According to BEEF-vdW, IrNi5 (Cmmm) (-2.25% biaxial strain in the (010) plane, other dimensions held) has a theoretical band gap of 0.0 eV.
At the r2SCAN meta-GGA level, RbGaH4 (No. 216) (+1% biaxial strain parallel to (111)) shows an energy relative to the unstrained cell of 0.204 meV/atom and a mean in-plane stress, positive in tension of 0.179 GPa.
According to SevenNet-l3i5 (machine-learned potential), RbF2 (No. 139) ([100] axis strained uniaxially by +3%) has an energy relative to the unstrained cell of 1.771 meV/atom and a uniaxial stress, positive in tension of 0.954 GPa.
At the r2SCAN meta-GGA level, In2Ga2N3As (No. 25) (fixed In2Al2N3As cell) shows a density of states within about 0.2 eV of the Fermi level of 0.094 states/eV per atom.
According to PET-OMAD-S (machine-learned potential), V2AlC (vanadium aluminium carbide) (No. 160) has an elastic Debye temperature of 708.7 K. As measured, V2AlC (P63/mmc) has a Debye temperature of 696 K (polycrystal, from elastic constants, ultrasonic speeds of sound).
According to PET-OMAD-S (machine-learned potential), GaAl2P3 (Imm2) (at 4 GPa) has a mean lattice thermal conductivity at 300 K of 37.19 W/(m K) and a mean lattice thermal conductivity at 300 K with a single isotope of each element of 37.89 W/(m K).
According to DD-r2SCANH, SNF (No. 114) has a theoretical band gap of 6.5 eV.
According to HISS, B6C (No. 166) has a lowest optical phonon at the zone centre (negative if imaginary) of 454.6 cm⁻¹.
At the PET-OMat-S (machine-learned potential) level, ordered Si0.75Ge0.25N (No. 6) shows a shear modulus (Hill average) of 84.24 GPa, a Young's modulus (Hill average) of 204.0 GPa, a highest zone-centre vibration of the computed cell of 946.2 cm⁻¹, an energy of mixing from SiN and GeN in the Pnnm structure of 7.816 meV/atom, a Poisson's ratio (Hill average) of 0.211 and a longitudinal speed of sound in a polycrystal of 8.306 km/s.
At the r2SCAN meta-GGA level, Ga4P3N (No. 8) shows a mean distance from N to its 4 nearest neighbours of 2.088 Å and a mean distance from P to its 4 nearest neighbours of 2.329 Å.
At the r2SCAN+D3(BJ) level, VS2 (vanadium(IV) sulfide) (No. 160) ([1-100] axis strained uniaxially by -2.4%) shows a lattice constant a of 3.119 Å, a lattice constant c of 18.02 Å, a density of 3.717 g/cm³, a mean distance to the nearest neighbour of 2.330 Å, a shortest distance from S to its first shell of neighbours of 2.329 Å and a longest distance from S to its first shell of neighbours of 2.353 Å.
According to GGA-PBEsol, TiNb5 (No. 65) (at a pressure of 2.5 GPa) has a lowest optical phonon at the zone centre (negative if imaginary) of 113.0 cm⁻¹.